Simulation summary

At the PBEsol level, tantalum phosphide (space group P6₃/mmc, hexagonal) (at the lattice parameters of VP) (remark: doubtful) shows an electron-phonon coupling constant λ of 0.260.
At the PBEsol level, rock-salt hafnium mononitride (remark: doubtful) shows an electron-phonon coupling constant λ of 0.724.
According to r²SCAN, lithium metal (space group Im-3m, cubic) has an electron-phonon coupling constant λ of 0.431 and an electrons' mean free path at 300 K of 12.92 nm. Experiment gives Li (phase not stated) an electron–phonon coupling constant of 0.41 (empirical, from tunnelling, Tc and specific heat).
According to r²SCAN, B32 lithium aluminide (pressure: 20 GPa) (remark: doubtful) has an electron-phonon coupling constant λ of 0.169 and an electrons' mean free path at 300 K of 20.90 nm.
At the PBEsol level, TaW2Nb (space group F-43m) (on the lattice of TaW2Mo) shows an electron-phonon coupling constant λ of 0.373.
At the r²SCAN level, SiOs (space group Pm-3m) shows an electron-phonon coupling constant λ of 0.172 and an electrons' mean free path at 300 K of 39.76 nm.
According to PBEsol, alpha-Ti (space group P63/mmc) (-3.6% biaxial strain in the (0001) plane, other dimensions held) (remark: doubtful) has an electron-phonon coupling constant λ of 0.597. Experiment gives unstrained Ti (P63/mmc) an electron–phonon coupling constant of 0.38 (by McMillan's formula, from Tc and Debye temperature, mu* = 0.13).
According to r²SCAN, nickel monoboride (space group Cmcm, orthorhombic) has an electron-phonon coupling constant λ of 0.229 and an electrons' mean free path at 300 K of 12.09 nm.
According to PBEsol, rubidium (space group Im-3m, cubic) has an electron-phonon coupling constant λ of 0.167 and an electrons' mean free path at 300 K of 18.75 nm.
At the PBEsol level, copper shows an electron-phonon coupling constant λ of 0.118 and an electrons' mean free path at 300 K of 40.34 nm. In the lab, it shows an electron–phonon coupling constant of 0.08 (femtosecond pump-probe reflectivity).
According to PBEsol, RuTi (space group Pm-3m, cubic) (at the lattice parameters of RuAl) has an electron-phonon coupling constant λ of 0.140 and an electrons' mean free path at 300 K of 37.16 nm.
At the PBEsol level, A15 V₃Ir (space group Pm-3n, cubic) shows an electron-phonon coupling constant λ of 0.328 and an electrons' mean free path at 300 K of 5.615 nm.
According to PBEsol, ZrMo₂ (space group Fd-3m, cubic) (at the lattice parameters of ZrZn₂) has an electron-phonon coupling constant λ of 0.297 and an electrons' mean free path at 300 K of 10.31 nm.
According to r²SCAN, rock-salt ScAs (space group Fm-3m) has an electron-phonon coupling constant λ of 0.099 and an electrons' mean free path at 300 K of 31.23 nm.
According to r²SCAN, rock-salt scandium monosulfide (uniaxial [110] strain of +0.75%) has an electron-phonon coupling constant λ of 0.933 and an electrons' mean free path at 300 K of 2.545 nm. When unstrained ScS (rocksalt, Fm-3m) is measured, the electron–phonon coupling constant is 0.61 (ceramic, by McMillan's formula, specific heat with McMillan formula).
At the PBEsol level, B2 PdCu shows an electron-phonon coupling constant λ of 0.114 and an electrons' mean free path at 300 K of 27.41 nm.
At the r²SCAN level, AuAl2 (space group Fm-3m) (on the lattice of AuIn2) shows an electron-phonon coupling constant λ of 0.847 and an electrons' mean free path at 300 K of 6.969 nm.
At the PBEsol level, B2 RuAl (space group Pm-3m) shows an electron-phonon coupling constant λ of 0.369 and an electrons' mean free path at 300 K of 8.787 nm.
According to PBEsol, rock-salt yttrium monosulfide (space group Fm-3m, cubic) has an electron-phonon coupling constant λ of 0.610 and an electrons' mean free path at 300 K of 5.145 nm.
At the r²SCAN level, cubic zirconium monocarbide shows an electron-phonon coupling constant λ of 0.194 and an electrons' mean free path at 300 K of 20.97 nm.
At the PBEsol level, AuIn₂ (space group Fm-3m, cubic) shows an electron-phonon coupling constant λ of 0.391 and an electrons' mean free path at 300 K of 15.31 nm.
At the r²SCAN level, Ag (space group Fm-3m) (at 3 GPa) shows an electron-phonon coupling constant λ of 0.125 and an electrons' mean free path at 300 K of 55.04 nm. In the lab, Ag (Fm-3m) at ambient pressure shows an electron–phonon coupling constant of 0.1 (empirical, from tunnelling, Tc and specific heat).
At the r²SCAN level, fluorite-type platinum dialuminide (space group Fm-3m, cubic) shows an electron-phonon coupling constant λ of 0.432 and an electrons' mean free path at 300 K of 13.22 nm.
At the r²SCAN level, B2 MgAg (space group Pm-3m, cubic) (pressure: 10 GPa) shows an electron-phonon coupling constant λ of 0.177 and an electrons' mean free path at 300 K of 33.47 nm.